First-principles data

We ran PBEsol on CuZn [Pmmn] (remark: doubtful) and found that its Fermi-surface average of v_F is 11.28 10⁵ m/s. When L12 Mn3Ge [Pm-3m] (+1.6% biaxial strain in the (111) plane) is calculated with r2SCAN, the Fermi-surface average of v_F is 3.046 10⁵ m/s, the maximum spin magnetic moment on a single atom is 3.242 Bohr magnetons, the E(ε) − E(0) is 5.915 meV atom⁻¹ and the average in-plane normal stress (+ tensile, − compressive) is 4.063 GPa. Measurements on unstrained Mn3Ge (Pm-3m) find an ordered moment of 0.87 μB (powder, for Mn, saturation magnetisation per Mn).